compound; symmetry; case; theory; remark; result; observed
monoclinic barium bismuthate; C2/m; -2% isotropic strain within the (001) plane; DFT (r2SCAN); -; "lattice parameter a 10.43 angstrom; lattice parameter b 6.028 angstrom; unit-cell edge length c 6.244 angstrom; mass per unit volume 8.071 g/cm^3; mean nearest-neighbour (NN) spacing 2.251 angstrom; smallest first-neighbour distance of oxygen 2.112 angstrom"; "BaBiO3 (monoclinic distorted perovskite, C2/m): a = 6.182, b = 6.136, c = 8.663 Å (ceramic, 300 K, X-ray powder diffraction, on the paper's own axes); unstrained BaBiO3 (orthorhombic): density 7.88 g/cm³"
NiSi; P213; on the lattice of NiGe; PET-OMAD-S (machine-learned potential); without LO-TO splitting; highest-frequency Γ mode without LO–TO splitting 300 cm⁻¹; NiSi (Pnma): highest zone-centre phonon 398 cm⁻¹ (film, Raman scattering at room temperature)
La₂Cu₂GeGa; P6̄m2; -; HSEsol; -; N(E) within ~0.2 eV of EF 0.460 states/eV per atom; -
Li₂RhSb; F4̄3m; -; SCAN; -; cell volume per atom 14.8 A^3/atom; -
cotunnite hafnium oxide; Pnma; -2.4% isotropic strain within the (001) plane; DFT (LDA); -; "E(ε) − E(0) 18.04 meV atom⁻¹; average in-plane stress (tensile positive) -13.19 GPa"; -
ordered SrS₀.₂₅Se₀.₇₅; P4/mmm; -; HSEsol; -; calculated energy band gap 3.03 eV; -
HfTi₂C; Cmmm; -; DFT (PBEsol); -; "N(E) within ~0.2 eV of EF 0.795 states/eV per atom; average vF 2.843 10⁵ m/s; G_VRH 72.40 GPa; Hill Young's modulus EH 184.7 GPa; direction-averaged Drude plasma frequency 3.849 eV; orientation-averaged ρλ product 11.68 10⁻¹⁶ Ω m²"; -
Ba₂SrSc; P4mm; -; DFT (r2SCAN); -; basal-plane ρλ 30.74 10⁻¹⁶ Ω m²; -
ZrTiCu; Imma; -; DFT (PBEsol); -; formation energy from the elements -0.05 eV per atom; -
Ag₄CuIn; P3m1; -; DFT (PBEsol); -; B0 107 GPa; -
CoRh2Pt; I-4m2; on the lattice of RuRh2Pt; DFT (LDA); -; "N(E) within ~0.2 eV of EF 1.510 states/eV per atom; average vF 3.020 10⁵ m/s; degree of spin polarisation around EF -9.14 %; largest single-site spin moment (m_max) 1.671 μ_B"; -
NaLi₂I₃Br₆; C2/m; -; DFT (PBEsol); -; conduction-band effective mass 0.33 m_e; -
barium molybdate; P2₁/m; -; hybrid DFT (HSE06); -; formation energy from the elements -2.53 eV per atom; BaMoO4 (I41/a): formation enthalpy -1547 kJ/mol (powder, 298.15 K, solution calorimetry)
Y₃Ag₂Al; P4/mmm; -; SCAN+rVV10; -; N(E) within ~0.4 eV of EF 0.561 states/eV per atom; -
La2RhPd; Amm2; -; OFR2; doubtful: it includes the strain energy of another functional's geometry; formation energy from the elements -0.78 eV per atom; -
TaMo₂; Cmme; -; r2SCAN+SOC; -; N(E) within ~0.2 eV of EF 0.521 states/eV per atom; -
TaSi₂C₃; P6₃mc; -; hybrid DFT (HSE06); -; formation energy from the elements -0.03 eV per atom; -
Sc3In3HfSe8; R-3m; -; PET-OMAD-S+D3(BJ) (machine-learned potential); -; lowest zone-center optical phonon frequency (negative if imaginary) 44.21 cm⁻¹; -
MgPb₃Se₃Te; R3m; -; DFT (PBEsol); -; "hole conductivity effective mass (directional harmonic mean) 0.428 m_e; G_VRH 10.71 GPa; Hill Young's modulus EH 28.45 GPa; elastic modulus C11 64.11 GPa; elastic modulus C12 45.03 GPa"; -
WMoSiGe₃; Cm; -; DFT (r2SCAN); -; formation energy from the elements -0.07 eV per atom; -
CV₂; P3̄m1; [0001] axis strained by +3%, remaining dimensions unchanged; DFT (PBEsol); without LO-TO splitting; highest-frequency Γ mode without LO–TO splitting 688 cm⁻¹; -
BaTiMnAs2O; Pmmm; -; AM05; -; net magnetization 0.48 Bohr magnetons per atom; -
zinc silicate-III; -; -0.5% isotropic strain within the (010) plane; DFT (r2SCAN); -; "E(ε) − E(0) 0.234 meV atom⁻¹; average in-plane stress (tensile positive) -0.615 GPa"; -
SnSiS₂Se₂; C2; at the lattice parameters of GeSiS₂Se₂; DFT (PBEsol); -; calculated lowest direct bandgap 1.459 eV; -
tetragonal YC2; I4/mmm; +2% biaxial strain in the (001) plane; DFT (r2SCAN); -; lowest zone-center optical phonon frequency (negative if imaginary) 294.7 cm⁻¹; -
Sb₄Se₃; Pnma; -; PET-OMat-S+D3(BJ) (machine-learned potential); doubtful: it relaxed to a cell whose proportions differ from the given one's by over 8%; formation energy from the elements -0.06 eV per atom; -
AgSO4; P-1; +3% biaxial strain in the (010) plane; PET-OMAD-S (machine-learned potential); -; lowest zone-center optical phonon frequency (negative if imaginary) 60.68 cm⁻¹; -
MgPd₅; P6̄2m; -; hybrid DFT (HSE06); -; cell volume per atom 15.2 A^3/atom; -
Rb₃BAs₂; C2/c; -; PBEsol0; -; calculated lowest direct bandgap 3.041 eV; -
full-Heusler NbNi₂Sn; -; -; DFT (LDA); -; "N(E) within ~0.2 eV of EF 0.580 states/eV per atom; average vF 4.010 10⁵ m/s"; -
SrRuSn₃; I4mm; -; AM05; -; formation energy from the elements -0.35 eV per atom; -
infinite-layer CaCuO₂; -; uniaxially strained by +2% along [100]; rev-vdW-DF2; -; cell volume per atom 12.1 A^3/atom; -